{"compound": "CdHfO3", "space_group": "Pnma", "method": "DFT-r2SCAN", "mean atomic volume [A^3/atom]": 12.4}
{"compound": "CaRuO4", "space_group": "Cmcm", "method": "DFT-r2SCAN", "mean atomic volume [A^3/atom]": 12.8}
{"compound": "InKTe2", "space_group": "No. 140", "observed": "volume = 33.53 Å³/atom (diffraction)", "method": "r²SCAN+rVV10", "mean atomic volume [A^3/atom]": 34.1}
{"compound": "zircon DyO4V", "observed": "volume = 13.42 Å³/atom (diffraction)", "method": "r²SCAN+rVV10", "mean atomic volume [A^3/atom]": 13.1}